DFT results

RPBE run on L12 Cu3Au in Pm-3m finished: lattice constant a = 3.822 angstrom [measured: a = 3.76 Å (Cu3Au type (L1_2))]
RPBE run on brucite H2MgO2 in P-3m1, #164 (remark: it relaxed far from the starting structure) finished: lattice constant a = 3.235 angstrom, lattice parameter c = 5.984 angstrom [measured: a = 3.14 Å (brucite)]
vdW-DF-cx run on tetragonal CeCoIn5 in P4/mmm, #123 finished: lattice constant a = 4.566 angstrom, lattice parameter c = 7.453 angstrom [measured: a = 4.601, c = 7.54 Å (tetragonal)]
HSE06+D3 run on monoclinic B2H4O4 in P21/c, #14 finished: lattice constant a = 7.564 angstrom, b-axis length = 7.604 angstrom, lattice parameter c = 7.127 angstrom, crystallographic angle β = 117.70 degrees
r2SCAN run on Zr2Ga in I4/mcm finished: lattice constant a = 6.704 angstrom, lattice parameter c = 5.427 angstrom [measured: a = 6.708, c = 5.437 Å (diffraction)]
HSE06+D3 run on monoclinic CdCuO6Se2 in P21/c, #14 finished: lattice constant a = 7.474 angstrom, b-axis length = 10.301 angstrom, lattice parameter c = 7.208 angstrom, crystallographic angle β = 94.10 degrees
optB86b-vdW run on Na2Ti6O13 in C2/m finished: lattice constant a = 15.098 angstrom, b-axis length = 3.740 angstrom, lattice parameter c = 9.207 angstrom, crystallographic angle β = 98.80 degrees
rev-vdW-DF2 run on antifluorite Li2Se finished: lattice constant a = 5.982 angstrom [measured: a = 5.999 Å (293 K, powder X-ray diffraction)]
vdW-DF2 run on defect chalcopyrite ZnGa2S4 in I-4 finished: lattice constant a = 5.477 angstrom, lattice parameter c = 10.728 angstrom [measured: a = 5.274, c = 10.44 Å (defect chalcopyrite, 298 K, structure assignment uncertain)]
BLYP run on alpha-F2HK finished: lattice constant a = 5.790 angstrom, lattice parameter c = 6.985 angstrom [measured: a = 5.67, c = 6.81 Å (tetragonal)]
r²SCAN+D4 run on L12 PdAu3 in Pm-3m finished: lattice constant a = 4.052 angstrom
r²SCAN0 run on tetragonal Cu2Sc in I4/mmm, #139 finished: lattice constant a = 3.278 angstrom, lattice parameter c = 8.351 angstrom
r²SCAN+D3 run on orthorhombic BrIn in Cmcm, #63 finished: lattice constant a = 4.539 angstrom, b-axis length = 12.247 angstrom, lattice parameter c = 4.524 angstrom [measured: a = 4.46, b = 12.39, c = 4.73 Å (diffraction, on the paper's own axes)]
HSE06 run on fluorite-type AuGa2 finished: lattice constant a = 6.134 angstrom [measured: a = 6.06 Å (C1 (fluorite or antifluorite type))]
optB88-vdW run on Pb5S2I6 in C2/m finished: lattice constant a = 14.525 angstrom, b-axis length = 4.474 angstrom, lattice parameter c = 14.790 angstrom, crystallographic angle β = 98.00 degrees [measured: a = 14.338, b = 4.437, c = 14.552 Å (single crystal, single-crystal X-ray diffraction, on the paper's own axes)]
r²SCAN0 run on C15 TaV2 in Fd-3m, #227 finished: lattice constant a = 7.166 angstrom [measured: a = 7.16 Å (diffraction)]